First-principles data

GaB7N4P4 [Pmm2] by PBE+D3(BJ) => density 2.715 g/cm³, mean distance to the nearest neighbour 1.597 Å, lattice constant a 5.888 Å, lattice constant b 6.598 Å, lattice constant c 5.122 Å, mean distance from the Ga site to its 3 nearest neighbours 1.941 Å
Al3Ta3N8 [Pm] by GGA-PBEsol => density 6.576 g/cm³, mean distance to the nearest neighbour 1.899 Å, lattice constant a 7.892 Å, lattice constant b 3.304 Å, lattice constant c 7.991 Å, β of the conventional cell 116.9 °
LaBi2O4Cl [P4/mmm] by GGA-PBE => density 7.405 g/cm³, mean distance to the nearest neighbour 2.450 Å, lattice constant a 3.988 Å, lattice constant c 9.252 Å, mean distance from the La site to its 8 nearest neighbours 2.505 Å [measured: a = 3.955, c = 9.127 Å (X-ray and neutron powder diffraction)]
BaS2 [Cmmm] by r2SCAN+D3(BJ) => density 3.851 g/cm³, mean distance to the nearest neighbour 2.484 Å, lattice constant a 4.329 Å, lattice constant b 9.508 Å, lattice constant c 4.220 Å, shortest distance from Ba to another atom 3.204 Å [measured: BaS2 (YbS2 type, C2/c): density = 3.84 g/cm³ (single crystal, X-ray density, X-ray diffraction)]
Hg2MgTe3 [P3m1] by GGA-PBEsol => density 6.539 g/cm³, mean distance to the nearest neighbour 2.806 Å, lattice constant a 4.603 Å, lattice constant c 11.19 Å, mean distance from the Mg site to its 4 nearest neighbours 2.793 Å
Ag2MgGeS4 [I-4] by GGA-PBEsol => density 4.194 g/cm³, mean distance to the nearest neighbour 2.334 Å, lattice constant a 5.653 Å, lattice constant c 10.93 Å, mean distance from the Mg site to its 4 nearest neighbours 2.443 Å
FeMg3S8 [R-3] by GGA-PBEsol => density 3.171 g/cm³, mean distance to the nearest neighbour 2.231 Å, lattice constant a 8.275 Å, lattice constant c 10.20 Å, mean distance from the Mg site to its 6 nearest neighbours 2.543 Å
B1 LiCl, uniaxial strain ∥ [001]: -0.8% by GGA-PBEsol => density 2.181 g/cm³, mean distance to the nearest neighbour 2.510 Å, shortest distance from Cl to its first shell of neighbours 2.510 Å, longest distance from Cl to its first shell of neighbours 2.535 Å, mean transverse strain 0.199 % [measured: unstrained LiCl (Fm-3m): density = 2.07 g/cm³ (theoretical density)]
BaPbZr2O6 [I4mm] by GGA-PBEsol => density 7.128 g/cm³, mean distance to the nearest neighbour 2.175 Å, lattice constant a 5.875 Å, lattice constant c 8.409 Å, mean distance from the Zr site to its 5 nearest neighbours 2.071 Å
Mg6SeTe5 [Cmmm] by r2SCAN meta-GGA => density 4.708 g/cm³, mean distance to the nearest neighbour 2.869 Å, lattice constant a 5.872 Å, lattice constant b 17.65 Å, lattice constant c 5.873 Å, mean distance from the Mg site to its 6 nearest neighbours 2.940 Å
pyrochlore Lu2Mn2O7 by GGA-PBEsol => density 8.174 g/cm³, mean distance to the nearest neighbour 1.954 Å, lattice constant a 9.759 Å, mean distance from the Lu site to its 2 nearest neighbours 2.113 Å [measured: a = 9.827 Å]
ReO3-type WO3 by r2SCAN meta-GGA => density 6.973 g/cm³, mean distance to the nearest neighbour 1.904 Å, lattice constant a 3.808 Å [measured: a = 3.772 Å (powder); WO3 (P21/c): density = 7.16 g/cm³]
Cd2SSe [Pmn21] by r2SCAN meta-GGA => density 5.138 g/cm³, mean distance to the nearest neighbour 2.574 Å
CSiO4 [C2221] by GGA-PBE => density 2.728 g/cm³, mean distance to the nearest neighbour 1.431 Å, lattice constant a 6.337 Å, lattice constant b 6.341 Å, lattice constant c 6.306 Å, mean distance from the C site to its 4 nearest neighbours 1.391 Å
LaIr3GeSi [P6/mmm] by GGA-PBEsol => density 13.31 g/cm³, mean distance to the nearest neighbour 2.577 Å, lattice constant a 5.600 Å, lattice constant c 7.497 Å
CdRhGe3 [I4mm] by GGA-PBEsol => density 7.908 g/cm³, mean distance to the nearest neighbour 2.577 Å, lattice constant a 3.985 Å, lattice constant c 11.46 Å, mean distance from the Cd site to its 17 nearest neighbours 3.336 Å
pyrite-type MgF2 by GGA-PBE => density 3.309 g/cm³, mean distance to the nearest neighbour 2.042 Å, lattice constant a 5.001 Å, shortest distance from Mg to another atom 2.042 Å [measured: MgF2 (P42/mnm): density = 3.148 g/cm³ (theoretical density)]
FeCoPdNi [P4mm] by GGA-PBE => density 9.326 g/cm³, mean distance to the nearest neighbour 2.479 Å, lattice constant a 2.875 Å, lattice constant c 6.027 Å, mean distance from the Pd site to its 14 nearest neighbours 2.763 Å
ordered Hg0.5Zn0.5Te [P-4m2] by GGA-PBEsol => density 6.993 g/cm³, mean distance to the nearest neighbour 2.681 Å, lattice constant a 4.431 Å, lattice constant c 6.303 Å, shortest distance from Hg to another atom 2.801 Å
CaTaNb2O6 [Amm2] by DFT-LDA => density 6.896 g/cm³, mean distance to the nearest neighbour 2.009 Å, lattice constant a 2.874 Å, lattice constant b 11.58 Å, lattice constant c 7.277 Å, mean distance from the Ca site to its 12 nearest neighbours 2.709 Å
AuAg2Sb2 [Aea2] by GGA-PBEsol => density 9.895 g/cm³, mean distance to the nearest neighbour 2.758 Å, lattice constant a 7.127 Å, lattice constant b 7.048 Å, lattice constant c 8.770 Å, mean distance from the Sb site to its 10 nearest neighbours 3.112 Å
HfSi4C5 [I-4] by GGA-PBEsol => density 5.164 g/cm³, mean distance to the nearest neighbour 1.915 Å, lattice constant a 7.066 Å, lattice constant c 4.520 Å, mean distance from the Hf site to its 4 nearest neighbours 2.138 Å
Rb6ScAlO6 [Cm] by GGA-PBE => density 3.742 g/cm³, mean distance to the nearest neighbour 2.283 Å, lattice constant a 7.399 Å, lattice constant b 11.86 Å, lattice constant c 7.055 Å, β of the conventional cell 102.6 °
CoPd [R-3m] by GGA-PBE => density 10.27 g/cm³, mean distance to the nearest neighbour 2.648 Å, lattice constant a 2.679 Å, lattice constant c 12.90 Å, mean distance from the Co site to its 12 nearest neighbours 2.664 Å
Ga2Al5BN8 [P3m1] by GGA-PBE => density 3.977 g/cm³, mean distance to the nearest neighbour 1.847 Å, lattice constant a 3.095 Å, lattice constant c 19.99 Å, mean distance from the Ga site to its 4 nearest neighbours 1.938 Å
CuZnO2 [P3m1] by GGA-PBEsol => density 5.795 g/cm³, mean distance to the nearest neighbour 1.941 Å, lattice constant a 3.183 Å, lattice constant c 5.254 Å, mean distance from the Cu site to its 4 nearest neighbours 1.953 Å
cubic ReO3, Im-3 input geometry by GGA-PBEsol => density 7.416 g/cm³, mean distance to the nearest neighbour 1.872 Å, lattice constant a 3.743 Å, shortest distance from Re to another atom 1.872 Å [measured: density = 7.43 g/cm³, a = 3.75 Å (cubic)]
ScNiO3 [P4mm] by GGA-PBEsol => density 4.813 g/cm³, mean distance to the nearest neighbour 1.901 Å, lattice constant a 3.548 Å, lattice constant c 4.157 Å, mean distance from the Ni site to its 5 nearest neighbours 1.836 Å
Li3AlGa2S3Se3 [Cm] by r2SCAN+D3(BJ) => density 4.170 g/cm³, mean distance to the nearest neighbour 2.510 Å, lattice constant a 6.237 Å, lattice constant b 10.80 Å, lattice constant c 6.495 Å, β of the conventional cell 108.7 °
LiNCO [R3m] by GGA-PBEsol => density 1.901 g/cm³, mean distance to the nearest neighbour 1.438 Å, lattice constant a 3.223 Å, lattice constant c 14.26 Å, mean distance from the Li site to its 6 nearest neighbours 2.199 Å
RbAlO2 [Fd-3m], +0.8% biaxial strain parallel to (001) by GGA-PBEsol => density 3.670 g/cm³, mean distance to the nearest neighbour 2.135 Å, shortest distance from Rb to its first shell of neighbours 3.309 Å, longest distance from Rb to its first shell of neighbours 3.489 Å, strain normal to the (001) plane -1.135 %
In2Se [Pn-3m] by DFT-LDA => density 3.783 g/cm³, mean distance to the nearest neighbour 2.802 Å, lattice constant a 6.471 Å, mean distance from the In site to its 2 nearest neighbours 2.802 Å [measured: In2Se (phase not stated): density = 6.17 g/cm³]